Compound & Symmetry & Case & Functional & Result & lab value \\
\hline
phenakite-type LiGaGeO4 & - & - & HSE06 hybrid DFT & calculated direct gap Eg^dir 5.17 eV; calculated E_gap with SO coupling 5.17 eV & - \\
tetragonal Ca5Ir2ICl & I4/mcm, tetragonal & - & r2SCAN, for its lowest face & surface energy 0.23 J/m2; work function 3.53 eV & - \\
α-PbO2-type SnO2 & - & - & r2SCAN+rVV10 & shear modulus 91 GPa; Young modulus 239 GPa & SnO2 (P42/mnm): shear modulus 98 GPa (polycrystal, ultrasonic), Young's modulus 263 GPa (298 K) \\
RhPd2Au3Be4 & Amm2 & (001) surface & the study of adsorption in HSE06 (starting from r2SCAN's structures) & energy of hydrogen adsorption with the Heyd–Scuseria–Ernzerhof (HSE06) functional -0.36 eV & - \\
monoclinic Sb16HF47 & Cm, monoclinic & no spin & optB86b-vdW & calculated electronic band gap 4.0 eV & - \\
MgZrN2 & R-3m & neutral N vacancy & r2SCAN meta-GGA & total magnetic moment difference (cell with one vacancy minus perfect cell) 0.00 Bohr magnetons & - \\
ThPaC2 & R-3m & - & r2SCAN+rVV10 & crystal density 11.44 g/cm3; ΔE vs. competing phases -8 meV atom⁻¹; cohesive energy Ec 7.67 eV per atom; total density of states (TDOS) at EF 0.63 per eV per atom & - \\
monoclinic K2VSbSe2S3 & Pm, monoclinic & - & r2SCAN+rVV10 & bulk modulus B 15 GPa & - \\